With EAM (force field), we obtain for CoCu6Ni2Pt3 [Pmm2, No. 25] (biaxially strained by +2.4% in the (100) plane) a strain energy of 9.772 meV/atom and an average in-plane stress (tensile positive) of 5.392 GPa.

Calculations on Mg5S6Zn [C2/m, No. 12] (uniaxial strain ∥ [100]: +2%) with DFT-PBEsol yield an average volume per atom of 17.3 Å3/atom.

Calculations on beta-Sn with revTPSS yield a computed energy band gap of 0.00 eV. In experiments on Sn (I41/amd), the band gap is 0 eV (a metal, no gap).

Calculations on In2AlP2As [Cm] (+2% uniaxial strain along [010]) with DFT-PBEsol yield a largest Al–ligand distance in the first coordination shell of 2.453 Å and a mean transverse normal strain of -0.563 %.

With LAK, we obtain for CuGdInO4 [I4mm, No. 107] (under 6 GPa pressure) (remark: doubtful) a DOS within ~0.2 eV of EF of 0.098 states/eV per atom and a spin polarisation of the electronic states near the Fermi level of -10.26 %.

Calculations on monoclinic LaTaO4 [P21/c] with DFT-PBE yield a formation energy per atom of -3.27 eV atom⁻¹.

Calculations on La4N2S3 [Pnnm] with r2SCAN+D3(BJ)-ATM yield a lowest q = 0 optical phonon frequency ν_opt (minus sign if imaginary) of 35.23 cm⁻¹.

With DFT-PBEsol, we obtain for Pb2GeSe3 [P-3m1] (+2.4% shear strain between [0001] and [1-100]) an average nearest-neighbor distance of 2.913 Å, a shortest bond length from Pb to its first coordination sphere of 3.010 Å and a largest Pb–ligand distance in the first coordination shell of 3.074 Å.

With DFT-PBEsol, we obtain for TiWCoAl3 [Amm2] a DOS within ~0.2 eV of EF of 0.656 states/eV per atom, a spin polarisation of the electronic states near the Fermi level of -20.87 % and a max. atomic spin moment ms of 0.395 Bohr magnetons.

Calculations on CPbSiSn [P3m1, No. 156] with PET-MAD-S 1.6 (machine-learned potential) (remark: doubtful: it includes the strain energy of another functional's geometry) yield a formation energy per atom of 0.37 eV atom⁻¹.

With r2SCAN+rVV10, we obtain for Cu2ClF [P4/mmm] an average volume per atom of 13.6 Å3/atom.

Calculations on Pt3PdSi4 [Pmc21] (-1.5% uniaxial strain along [100]) with SevenNet-l3i5 (machine-learned potential) yield an average volume per atom of 15.3 Å3/atom.

Calculations on CoNi2Si6 [I4/mmm] with PET-OMat-S (machine-learned potential) yield a formation energy per atom of -0.41 eV atom⁻¹.

Calculations on BaCdFSb [P4/nmm, No. 129] with DFT (LDA) yield a theoretical density of 6.761 g/cm³, an average nearest-neighbor distance of 2.751 Å, an a-axis lattice constant of 4.519 Å, a c-axis length of 9.394 Å and an avg. NN distance at the Sb site (4 neighbors) of 2.886 Å. As measured, it has a = 4.579, c = 9.74 Å (200 K, diffraction).

With DFT-PBEsol, we obtain for antiperovskite CGaMn3 (non-spin-polarized) a DOS within ~0.4 eV of EF of 1.514 states/eV per atom and an E − EFM (FM-initialized reference) of 128.6 meV per Mn atom.

With DFT-PBEsol, we obtain for an ultrathin sheet of MoNb2ReS7Se (remark: doubtful) a vacuum work function of 5.44 eV.

With DFT (LDA), we obtain for S2W [P6_3/mmc, No. 194] (uniaxial strain ∥ [1-100]: +1.5%) a strain energy of 2.916 meV/atom and an axial stress under uniaxial loading (tensile positive) of 3.669 GPa.

With DFT (LDA), we obtain for AsCd2H [R3m, No. 160] (under 2 GPa pressure) an average volume per atom of 19.0 Å3/atom.

Calculations on MoS5V [I4mm, No. 107] (under 2 GPa pressure) with DFT-PBE yield a volume strain εV of -3.582 %.

With MACE-MPA-0 (machine-learned potential), we obtain for YNb [Cm] (remark: doubtful: it relaxed to a cell whose proportions differ from the given one's by over 8%) a lowest q = 0 optical phonon frequency ν_opt (minus sign if imaginary) of 35.74 cm⁻¹.

Calculations on ordered Sn1.5Ge0.5SiN4 [Pm, No. 6] (uniaxial strain ∥ [001]: +2%) with PBEsol+D3 yield a CBM effective mass of 0.23 m0.

With SevenNet-l3i5 (machine-learned potential), we obtain for O4ScTa [Cmmm, No. 65] a G_VRH of 87.83 GPa, a VRH-averaged elastic modulus E of 228.9 GPa, a Poisson's ratio from the Hill-averaged bulk and shear moduli of 0.303, a longitudinal sound velocity vl (polycrystalline) of 6.877 km/s, an isotropic aggregate VS of 3.655 km/s and an elastic Debye temperature θD of 528.1 K.

With DFT-PBEsol, we obtain for O10Ta3V [P-4, No. 81] an a-axis lattice constant of 6.942 Å, a c-axis length of 3.960 Å, a theoretical density of 6.559 g/cm³ and an average nearest-neighbor distance of 1.801 Å.

Calculations on BaHg [Pm-3m] with MS2 yield a computed energy band gap of 0.00 eV. As measured, BaHg (Pm-3m) has a band gap of 0 eV (CsCl type, a metal, no gap).